- Ta₂WVP₄ (No. 187): PBEsol bulk modulus 217 GPa
- WIr5Al4 (P4/mmm): PET-OMAD-S (machine-learned potential) bulk modulus 247 GPa
- Au₃In (No. 221): PBEsol bulk modulus 142 GPa
- Ni₂CuAl (No. 119): PBEsol bulk modulus 186 GPa
- TaWCoRu5 (Immm): HSE06 bulk modulus 325 GPa
- frohbergite (iron ditelluride), under 3 GPa pressure: PET-OMAD-S (machine-learned potential) bulk modulus 117 GPa
- zincblende magnesium selenide, under 0.5 GPa pressure: r²SCAN bulk modulus 52 GPa [experimental value: MgSe (Fm-3m): bulk modulus 62.8 GPa (powder, energy-dispersive X-ray diffraction under pressure)]
- CdZnGeS4 (I-4): PET-OMat-S+D3(BJ) (machine-learned potential) bulk modulus 43 GPa
- Mo₃Rh₂Co (No. 187): PBEsol bulk modulus 280 GPa
- SrPd₂GeP (No. 107): HSE06 bulk modulus 101 GPa
- Mo₄Rh₃Pt (No. 42): PBEsol bulk modulus 300 GPa
- ordered AlSb₀.₂As₀.₈ (No. 71): PBEsol bulk modulus 84 GPa
- ordered CaGa₀.₅Al₀.₅ (No. 160): HSE06+D3(BJ) bulk modulus 31 GPa
- Cd4Zn2Se2Te3S (P1): Stillinger-Weber (force field) bulk modulus 55 GPa
- Sr4ZnMg (P4/mmm): PBEsol bulk modulus 18 GPa
- W₂CSi (No. 44): PBEsol bulk modulus 243 GPa
- NaFe₂IO₆ (No. 146): HISS bulk modulus 78 GPa
- Sr₂CdSe₂F₂ (No. 115): LDA bulk modulus 62 GPa
- PdNiBr₆ (No. 148): PBEsol (remark: not the ground state; doubtful) bulk modulus 26 GPa
- Ta₄NbW (No. 38): PET-OMAD-S (machine-learned potential) bulk modulus 184 GPa
- Ga₂In₄N₃As₃ (No. 25): PET-OMAD-S (machine-learned potential) bulk modulus 88 GPa
- PtSeSO₈ (No. 8): MACE-MPA-0+D3(BJ) (machine-learned potential) bulk modulus 16 GPa
- RhCuAl₆ (No. 225): PBEsol bulk modulus 122 GPa
- MgScCu₂ (No. 123): PBEsol bulk modulus 80 GPa